Simulation summary

TaTiFe4 (space group #216), at the lattice parameters of HfTiFe4; r²SCAN (remark: doubtful; without LO-TO splitting); highest-frequency Γ mode without LO–TO splitting: 385 1/cm
Sc2PtPd (space group #225); SG4 (remark: without LO-TO splitting); highest-frequency Γ mode without LO–TO splitting: 254 1/cm
PbZn3S3Te (space group #156); GGA-PBEsol (remark: without LO-TO splitting); highest-frequency Γ mode without LO–TO splitting: 327 1/cm
Ge3C (space group #166); PET-OMat-S (machine-learned potential) (remark: without LO-TO splitting); highest-frequency Γ mode without LO–TO splitting: 835 1/cm
BaSBr (space group #71); PET-OMAD-S+D3(BJ) (machine-learned potential) (remark: without LO-TO splitting); highest-frequency Γ mode without LO–TO splitting: 480 1/cm
CdSnO3 (space group #11); r2SCAN+D3(BJ) (remark: without LO-TO splitting); highest-frequency Γ mode without LO–TO splitting: 689 1/cm
Mg2ZrO4 (space group #74); r²SCAN (remark: without LO-TO splitting); highest-frequency Γ mode without LO–TO splitting: 673 1/cm
CrO2 (space group #160); LDA (remark: without LO-TO splitting); highest-frequency Γ mode without LO–TO splitting: 823 1/cm [experiment: CrO2 (P42/mnm): highest zone-centre phonon 682 cm⁻¹ (polarized Raman spectroscopy)]